DFT-LDA gives NiPS3 (C2/m) (remark: doubtful: the gap is so narrow that the bands may be inverted) an electron effective mass m* of 1.11 mₑ. GGA-PBE predicts that SnPb4Si (P3m1) has an average DOS within approximately ±0.4 eV of the Fermi level of 0.288 states/eV per atom. GGA-PBE predicts that AuMnV2O7 (C2) has an average volume per atom of 13 Å3/atom. GW (G0W0 from PBE) gives O1-nickel dioxide (P-3m1) (+0.5% biaxial strain in the (0001) plane) a theoretical lowest direct bandgap of 1.729 eV. GGA-PBEsol predicts that SnF2 (Fm-3m) (on the lattice of PbF2) has a theoretical lowest direct bandgap of 3.359 eV. GGA-PBEsol predicts that TiSiN2O (Cc) (+1% uniaxial strain along [001]) has an E_strain of 0.587 meV per atom and a uniaxial stress (tension positive) of 1.383 GPa. GGA-PBE predicts that In2VCS (P-6m2) has an average volume per atom of 19 Å3/atom. SCAN predicts that a 2D form of Ga4Te2SeS (+1.2% biaxial strain in its plane) (remark: doubtful) has an ionisation energy of 5.7 eV. CHGNet 0.3.0 (machine-learned potential) predicts that baddeleyite-type titania (P21/c) has an average volume per atom of 10 Å3/atom. In experiments on it, the volume is 8.68 Å³/atom (diffraction). r²SCAN gives MoZrS4 (Cmmm) (at 2 GPa) a distance from Mo to its farthest first-shell neighbor of 2.430 angstrom and a relative change in volume ΔV/V0 of -1.946 %. GGA-PBE predicts that AlBAs2 (R3m) has an average volume per atom of 19 Å3/atom. HSE03 predicts that anatase-type zirconium oxide has a theoretical bandgap energy of 5.4 eV. In experiments on ZrO2 (phase not stated), the band gap is 5.8 eV (indirect). PET-MAD-S 1.6 (machine-learned potential) predicts that Ge7C (P3m1) (+1.6% biaxial strain in the (0001) plane) has an average volume per atom of 21 Å3/atom. GLLB-SC predicts that Ge4SSe3 (Cm) has an electron effective mass m* of 0.26 mₑ. r²SCAN predicts that tetragonal perovskite PbVO3 (+2.25% biaxial strain in the (001) plane) has an a-axis lattice constant of 3.876 angstrom, a unit cell dimension c of 4.498 angstrom, a crystallographic density Dx of 7.522 g/cm³, an average nearest-neighbor distance ⟨dNN⟩ of 1.948 angstrom, a shortest O–neighbor distance in the first coordination shell of 1.656 angstrom and a distance from O to its farthest first-shell neighbor of 2.005 angstrom. Measurements on unstrained PbVO3 (P4mm) find a = 3.8, c = 4.67 Å (293 K, diffraction). HSE06@PBE predicts that CdI2-type magnesium bromide (P-3m1) (-0.5% biaxial strain in the (0001) plane) has a theoretical bandgap energy of 5.6 eV. When unstrained MgBr2 (P-3m1) is measured, the band gap is 8.2 eV. GW (G0W0 from PBE) gives Al2PAs (R3m) (at 3 GPa) a theoretical lowest direct bandgap of 2.930 eV. GGA-PBE predicts that Ti2NbTa2C5 (R3m) (-0.5% biaxial strain in the (0001) plane) has an a-axis lattice constant of 3.118 angstrom, a unit cell dimension c of 38.39 angstrom, a crystallographic density Dx of 9.411 g/cm³, an average nearest-neighbor distance ⟨dNN⟩ of 2.202 angstrom, a shortest C–neighbor distance in the first coordination shell of 2.177 angstrom and a distance from C to its farthest first-shell neighbor of 2.233 angstrom. r²SCAN predicts that Hf3TiN4 (Cmmm) (-2% biaxial strain in the (100) plane) has an a-axis lattice constant of 6.381 angstrom, a b lattice parameter of 8.737 angstrom, a unit cell dimension c of 3.096 angstrom, a crystallographic density Dx of 12.30 g/cm³, an average nearest-neighbor distance ⟨dNN⟩ of 2.180 angstrom and a shortest Hf–neighbor distance in the first coordination shell of 2.184 angstrom. MACE-MPA-0 (machine-learned potential) gives TiIrO4 (Cmmm) a Voigt–Reuss–Hill shear modulus of 71.36 GPa and a Hill Young's modulus EH of 192.0 GPa. GGA-PBE predicts that beta-cobalt has an average DOS within approximately ±0.2 eV of the Fermi level of 1.143 states/eV per atom, a mean Fermi velocity ⟨vF⟩ of 3.842 10⁵ m/s, a spin polarization around the Fermi energy of -73.20 %, a Voigt–Reuss–Hill shear modulus of 104.7 GPa, a Hill Young's modulus EH of 270.2 GPa and a second-order elastic constant C11 of 298.8 GPa. In experiments on Co (Fm-3m), the Young's modulus is 199.7 GPa (β (fcc), 298 K) and the C11 is 225 GPa (298 K). In experiments on Co (P63/mmc), the shear modulus is 75 GPa. MACE-MPA-0 (machine-learned potential) gives BaSrHfZrO6 (P4/nmm) an average volume per atom of 15 Å3/atom. GGA-PBEsol predicts that HfTi3 (Imm2) has a distance from Ti to its farthest first-shell neighbor of 3.007 angstrom. PBE+U predicts that tantalum(V) oxide (C2/m) has an electron effective mass m* of 0.43 mₑ. GGA-PBE gives YSi2NbO8 (I-4m2) an average volume per atom of 11 Å3/atom. PET-OMAD-S (machine-learned potential) predicts that W2ReO9 (Cmmm) has a Voigt–Reuss–Hill shear modulus of 112.7 GPa and a Hill Young's modulus EH of 280.3 GPa. r²SCAN predicts that nickel (Im-3m) has an average DOS within approximately ±0.2 eV of the Fermi level of 1.207 states/eV per atom, a mean Fermi velocity ⟨vF⟩ of 3.633 10⁵ m/s, a spin polarization around the Fermi energy of -74.34 % and a largest on-site spin moment of 0.739 Bohr magnetons. Experimentally, Ni (Fm-3m) has an ordered moment of 0.62 μB (for Ni, neutron scattering). PBE+D3(BJ) gives TaMoSe4 (P-6m2) an average DOS within approximately ±0.2 eV of the Fermi level of 0.436 states/eV per atom. GFN1-xTB (tight binding) predicts that B20 CoSi (P213) has an average volume per atom of 11 Å3/atom. HSE gives HfZr2SiO8 (Amm2) a theoretical bandgap energy of 5.1 eV. GGA-PBE gives GeSiN2O (P21) (-2.4% biaxial strain in the (001) plane) a hole effective mass mh* harmonically averaged over directions of 1.756 mₑ, an E_strain of 11.58 meV per atom and an average of the two in-plane principal stresses (tension taken as positive) of -5.909 GPa. PBE+U predicts that EuCoZn4 (Pmma) has an a-axis lattice constant of 7.746 angstrom, a b lattice parameter of 3.970 angstrom and a unit cell dimension c of 7.112 angstrom.